Simulation summary

We ran HSE06+D3(BJ) on O (space group C2/m) (at 1.5 GPa) and found that its computed direct band gap is 1.991 eV.

When S3Se5Ti3V (space group P3m1, trigonal) ([1-100] axis strained uniaxially by +3%) is calculated with BEEF-vdW, the net magnetic moment μ is 0.09 μB/atom.

We ran DD-PBE0 on Br2FLa (space group P63/mmc, hexagonal) and found that its computed direct band gap is 6.012 eV.

We ran SevenNet-0 (machine-learned potential) on In2O4Ta (space group Imma, orthorhombic) (remark: doubtful: it relaxed to a cell whose proportions differ from the given one's by over 8%; without LO-TO splitting) and found that its maximum zone-center phonon frequency (no LO-TO splitting) is 654 cm-1.

We ran DFT (LDA) on AlGaMg4Pd2 (space group P-6m2, hexagonal) (remark: doubtful: the k-mesh, or the interpolation on it, may be too coarse) and found that its density of states N(E) averaged over approximately EF ± 0.4 eV is 0.293 states/eV per atom.

We ran DFT-PBEsol on PtCo2NiGe4 (space group Pm) and found that its density of states N(E) averaged over approximately EF ± 0.2 eV is 0.327 states/eV per atom.

When CaPd2GeSi (space group P4/nmm) is calculated with DFT-r2SCAN, the density of states N(E) averaged over approximately EF ± 0.2 eV is 0.430 states/eV per atom.

We ran DFT-r2SCAN on copper(I) dicyanamide (space group Cmcm, orthorhombic) and found that its absorption edge at α = 10 μm⁻¹ is 2.787 eV, its 589 nm reflectivity is 17.56 %, its real part of the complex refractive index at 589 nm is 2.442, its absorption index k at 589 nm is 0.000, its real part of the complex refractive index at 193 nm is 1.605 and its absorption index k at 193 nm is 1.153.

When AsGeNiZr (space group P4/nmm, tetragonal) (sheared by +2.25% between the [110] and [001] axes) is calculated with DFT-PBEsol, the net magnetic moment μ is 0.04 μB/atom.

We ran DFT-HSE06 on chalcopyrite cadmium germanium arsenide (space group I-42d, tetragonal) (+1.5% equibiaxial strain in (110), other strain components zero) and found that its computed bandgap energy is 0.36 eV. Experiment gives unstrained CdGeAs2 (I-42d) a band gap of 0.57 eV.

When Ba2YAuO6 (space group P4/mmm) (P4/mmm order with 33% unlike pairs) is calculated with HISS, the density of states N(E) averaged over approximately EF ± 0.4 eV is 0.316 states/eV per atom.

We ran DFT-r2SCAN on Ga3NbV4 (space group I4/mmm, tetragonal) and found that its theoretical density is 7.353 g/cm^3, its avg. NN distance rNN is 2.594 Å, its lattice parameter along the a axis is 4.353 Å, its c is 12.06 Å and its mean bond length between the V site and its 14 nearest neighbours is 2.824 Å.

When LuHfN2 (space group R-3m) is calculated with PET-OMat-S (machine-learned potential), the wavenumber of the lowest-lying optical phonon at the Brillouin zone centre (negative if imaginary) is 113.7 cm-1.

When Al5CoRh (space group R3m, rhombohedral) is calculated with PBEsol+DMFT, the highest long-lived on-site d-electron moment in the paramagnetic (PM) phase is 0.331 μB, the max. d-shell μ_inst is 1.374 μB and the quasiparticle mass enhancement is 1.446.

When AsAuTe (space group C2/c, monoclinic) is calculated with optB88-vdW (remark: doubtful), the me* is 0.29 m_0.

When Cu4CdHgBr8 (space group Amm2) is calculated with GFN1-xTB (tight binding), the bulk elastic modulus is 16 GPa.

We ran PET-MAD-S 1.6 (machine-learned potential) on BiCs2F6Rb (space group Fm-3m, cubic) and found that its V/N is 23.6 A^3/atom. In experiments on it, the volume is 22.96 Å³/atom (diffraction).

We ran DFT-PBEsol on Pt2PdCo3 (space group P3m1) and found that its density of states N(E) averaged over approximately EF ± 0.2 eV is 0.964 states/eV per atom, its spin polarisation near the Fermi level is -60.00 %, its VRH shear modulus G is 107.4 GPa, its E_Hill is 280.8 GPa, its second-order elastic constant C11 is 432.9 GPa and its second-order elastic constant C12 is 167.8 GPa.

When Cr6PbSn (space group Pm-3, cubic) is calculated with MACE-MPA-0 (machine-learned potential), the V/N is 14.3 A^3/atom.

We ran SCAN on AuLaSiZn2 (space group Imm2, orthorhombic) and found that its density of states N(E) averaged over approximately EF ± 0.2 eV is 0.332 states/eV per atom.

When dicalcium ruthenate (space group Cmce, orthorhombic) (pressurized to 16 GPa) is calculated with DFT-r2SCAN, the longest O–neighbour distance in the first coordination sphere is 2.198 Å and the relative volume change is -8.199 %.

When Ca2F2Te (space group P-3m1, trigonal) (biaxially strained by -1.5% in the (11-20) plane) is calculated with MACE-MPA-0 (machine-learned potential), the V/N is 20.9 A^3/atom.

When C6H12Cl2HgN4Se3 (space group P-1) is calculated with rVV10 (remark: doubtful: it relaxed to a cell whose proportions differ from the given one's by over 8%), the formation energy from the elements is -0.15 eV atom⁻¹.

We ran DFT-PBEsol on stannite CdCu2SiTe4 (space group I-42m, tetragonal) and found that its Debye temperature (elastic) is 218.1 K.

When Cr4Ir4Ru (space group Imm2, orthorhombic) is calculated with DFT-PBEsol, the V/N is 12.8 A^3/atom.

We ran DFT-r2SCAN on AlAs2B4P3 (space group Imm2, orthorhombic) and found that its me* is 0.46 m_0.

We ran DFT-r2SCAN on europium diselenide (space group P4/nmm, tetragonal) and found that its density of states N(E) averaged over approximately EF ± 0.2 eV is 1.280 states/eV per atom, its spin polarisation near the Fermi level is 88.23 % and its maximum site-projected spin moment is 6.272 μB.

When MgZn5Te6 (space group P3m1) is calculated with MACE-MPA-0 (machine-learned potential), the VRH shear modulus G is 18.96 GPa, the E_Hill is 49.77 GPa, the second-order elastic constant C11 is 71.56 GPa, the second-order elastic constant C12 is 34.46 GPa, the second-order elastic constant C13 is 25.99 GPa and the second-order elastic constant C33 is 82.22 GPa.

When B4Mo3Pt (space group Pmmm, orthorhombic) is calculated with optB88-vdW, the density of states N(E) averaged over approximately EF ± 0.2 eV is 0.498 states/eV per atom.

We ran DFT-r2SCAN on sphalerite zinc telluride (sheared by +2.4% between the [110] and [001] axes) and found that its me* is 0.11 m_0. Experimentally, unstrained ZnTe (F-43m) has an electron mass of 0.13 m_e.

We ran DFT-r2SCAN on BaPb3Pt (space group I4mm, tetragonal) and found that its formation energy from the elements is -0.59 eV atom⁻¹.

We ran DFT-r2SCAN on CdEu2In6 (space group P-3m1, trigonal) and found that its wavenumber of the lowest-lying optical phonon at the Brillouin zone centre (negative if imaginary) is 36.90 cm-1.